Simulation summary

Formula; Space group; Case; Theory; Remark; Result; expt.
RhPdGa; I4mm; (100) surface, 11.6 Å film; PBEsol; -; surface energy γ 2.2 J m-2; -
Zn2Ru2CaB; P4/mmm; neutral B vacancy, supercell of 24 atoms; r2SCAN; -; DOS near EF (about ±0.4 eV) 0.792 states/eV per atom; -
Pt6CoMn; P4/mmm; substitutional Ga impurity at the Co site, site fraction 1/4; PBEsol+DMFT; not the ground state; "maximum PM-phase persistent d-shell moment 3.952 Bohr magnetons; largest instantaneous d-shell magnetic moment 4.059 Bohr magnetons"; -
PdZr2Ge2; P4/mbm; -; HSE06; -; DOS near EF (about ±0.4 eV) 0.332 states/eV per atom; -
Al11PdLa; P-1; neutral Al vacancy (next to 9 Al, 2 La and 1 Pd), relative to the pure elements, supercell of 26 atoms; MACE-MPA-0 (machine-learned potential); -; defect formation enthalpy ΔHf 0.4 eV; -
AlInCl6; C2; 2D sheet, layer count 1; r2SCAN+D3(BJ); -; valence band maximum below the vacuum level 8.3 eV; -
AlCu6Y2(11-20) surface; P-3m1; 10.7 Å thick film; r2SCAN; -; electron work function 4.2 eV; -
dicobalt boride (Co2B); I4/mcm; substitutional Ge impurity at the Co site, site fraction 1/16; PBEsol; -; "lattice parameter a 4.951 angstrom; length of lattice vector c 4.166 angstrom; average distance from the dopant site to its 15 nearest neighbors 2.476 angstrom; ΔV/V (per-atom volumes) 1.535 %"; -
Ti3NbHfC5(110) surface; I4mm; 4.4 Å thick film; HSE06; -; DOS near EF (about ±0.2 eV) 0.192 states/eV per atom; -
ZnV2O6; C2; Mg substituting for V, 1 in 8; PBEsol; -; "total magnetization of the cell 3 Bohr magnetons; highest spin magnetic moment among all atomic sites 0.955 Bohr magnetons"; -
Ge3Si3C2; Pm; -; GFN1-xTB (tight binding); -; V/N 18 Å³ per atom; -
Ni4MnCe; F-43m; substitutional Ba impurity at the Ce site, site fraction 1/4; r2SCAN; -; "DOS near EF (about ±0.4 eV) 0.783 states/eV per atom; spin polarisation near the Fermi level -48.80 %; total magnetization of the cell 21.34 Bohr magnetons; highest spin magnetic moment among all atomic sites 4.082 Bohr magnetons"; -
CdCl2; R-3m; sheet, 3 layers; HSE06@PBE; -; calculated direct band gap 5.008 eV; bulk CdCl2 (R-3m): band gap 6.4 eV (single crystal, near-normal-incidence reflectance)
CoTaP; Pnma; -; SOGGA11; -; DOS near EF (about ±0.4 eV) 0.714 states/eV per atom; -
In4P2AsSb; Pmm2; substitutional O impurity at the P site (site 3 of 3), site fraction 1/8; vdW-DF2; doubtful; "total magnetization of the cell 0.001 Bohr magnetons; highest spin magnetic moment among all atomic sites 0.000 Bohr magnetons"; -
SrSiAs2; -; (110) thin film, roughly 10 angstroms thick, using the ordered phase's crystallographic axes; PBEsol; -; "lattice parameter a 6.375 angstrom; b-axis lattice constant 6.375 angstrom; average nearest-neighbor distance 2.497 angstrom; vertical height h between the lowest and highest atoms 8.804 angstrom"; -
BiCu; Pmma; 2D sheet, 2-layer-thick film; rVV10; doubtful; DOS near EF (about ±0.2 eV) 0.292 states/eV per atom; -
Fe3PtNi4; R-3m; neutral Pt vacancy, 32-atom cell; HISS; doubtful: the run may have ended in a false, metastable or unconverged electronic or spin state; "DOS near EF (about ±0.4 eV) 0.239 states/eV per atom; spin polarisation near the Fermi level -18.81 %; total magnetization of the cell 52.38 Bohr magnetons; highest spin magnetic moment among all atomic sites 3.333 Bohr magnetons"; -
SnSc2N(10-10) surface; P63/mmc; 14.1 Å thick film; PBEsol; -; DOS near EF (about ±0.2 eV) 0.546 states/eV per atom; -
Cd6STe5; P3m1; Al substituting for Cd (site 4 of 6), 1 in 18; r2SCAN; -; substitutional energy 1.1 eV; -
Pd3Au4Mn2; C2/m; -; HSE06; not the ground state; magnetic moment per atom 1.0 μ_B/atom; -
SmTl; Pm-3m; -; PBEsol; -; "lattice parameter a 3.875 angstrom; calculated density 10.13 g/cm^3; average nearest-neighbor distance 3.356 angstrom; shortest nearest-neighbor distance 3.356 angstrom"; a = 3.83 Å (diffraction)
SrCuPtGe2; I-4m2; (100) surface, 12.9 Å film; PBEsol; -; surface energy γ 1.0 J m-2; -
Sn4Au5; I4/m; -; MACE-MPA-0 (machine-learned potential); -; V/N 25 Å³ per atom; -